Within PBE+U, Cr7AgO12 (space group Im-3) is found to have a maximum site-projected spin moment of 3.040 μB.

Within PBEsol, TaVMo2P4 (space group Pmm2, No. 25) is found to have an electronic DOS in a window of about ±0.2 eV centered on the Fermi energy of 0.437 states/eV per atom.

TaMnPb2Si2 (space group C2/m, No. 12) was studied in PBEsol, where its average volume per atom equals 19 Å3/atom.

Within PBEsol+U, MgNiTi2O6 (space group R3, No. 146) (+2% biaxial strain in the (0001) plane, other dimensions held) is found to have a maximum site-projected spin moment of 1.752 μB.

Measurements on SnF4 (I4/mmm) at ambient pressure find a volume of 13.01 Å³/atom (diffraction). Within PBE+D3(BJ), SnF4 (tin tetrafluoride) (space group I4/mmm, No. 139) (at 2 GPa) is found to have an average volume per atom of 13 Å3/atom.

Experimentally, CdS (hexagonal, P63mc) has a bulk modulus of 59 GPa (293 K, polycrystal average from single-crystal data). rock salt cadmium sulphide was studied in r2SCAN, where its compression modulus equals 83 GPa.

Within LDA, Sr2HfTiO6 (space group Amm2) (+1.5% biaxial strain in the (001) plane) is found to have an electron band mass of 1.87 mₑ.

Within PBEsol, Ca3Zr2SnO9 (space group P4/mmm) (at 3 GPa) is found to have a calculated band gap of 3.2 eV.

TiMoN2 (space group P-3m1, No. 164) (on the lattice of WMoN2) was studied in PW91, where its calculated band gap equals 0.0 eV.

CoB (space group Cmcm) was studied in PBEsol, where its electronic DOS g(EF) equals 0.346 states/eV per atom and its mean magnitude of the group velocity on the Fermi surface equals 3.212 10⁵ m/s.

elpasolite Cs2LiLaCl6 (space group Fm-3m) (at 1 GPa) was studied in PBEsol+D3(BJ), where its average volume per atom equals 27 Å3/atom.

NiSnC (space group F-43m, No. 216) was studied in r2SCAN, where its lowest optical phonon frequency at Γ (imaginary shown as negative) equals -178.6 1/cm.

MoWCo4 (space group F-43m, No. 216) was studied in PET-OMat-S (machine-learned potential), where its lowest optical phonon frequency at Γ (imaginary shown as negative) equals -55.96 1/cm.

YAlO3 (space group R3m) was studied in PBE+D3(BJ), where its electron band mass equals 0.31 mₑ.

Experiment gives GaAs (F-43m) a bulk modulus of 75.5 GPa. GaAs (gallium(III) arsenide) was studied in PBEsol, where its compression modulus equals 67 GPa.

Within r2SCAN, Ba2HfPbO6 (space group I4/m) is found to have an electron band mass of 0.39 mₑ.